{"compound": "alpha-LiFeO2-type LiInO2", "expt.": "optical gap 4.0 eV (from a Tauc plot, at an unstated temperature, by diffuse reflectance, on a powder)", "method": "WC", "calculated energy band gap [eV]": 1.9}